We ran SevenNet-l3i5 (machine-learned potential) on ordered SnS0.2Te0.8 (R3m) (+2% equibiaxial strain in (11-20)) and found that its volume is 32.2 Å³ per atom.
When Al2F3 (C2/m) is calculated with AM05, the volume is 17.4 Å³ per atom.
When ordered Mo0.5W2.5Ta (Pm) is calculated with HSE03, the volume is 16.2 Å³ per atom.
When C3I3Sb3 (R-3c) (at 3 GPa) is calculated with r2SCAN+D3(BJ), the volume is 28.4 Å³ per atom.
When Mg2Cd2ZnS5 (Cm) is calculated with PBEsol, the volume is 22.7 Å³ per atom.
We ran MACE-MPA-0 (machine-learned potential) on Mn3CoMoGe3 (P6322) and found that its volume is 14.3 Å³ per atom.
We ran r²SCAN on quartz-type GeO2 (-0.75% uniaxial deformation along [1-100]) and found that its volume is 13.6 Å³ per atom. When unstrained GeO2 (P3221) is measured, the volume is 13.53 Å³/atom (diffraction).
When Ca2SnO4 (Pbam) (+1.5% equibiaxial strain in (001)) is calculated with r²SCAN, the volume is 13.4 Å³ per atom. Measurements on unstrained Ca2SnO4 (Pbam) find a volume of 13.02 Å³/atom (diffraction).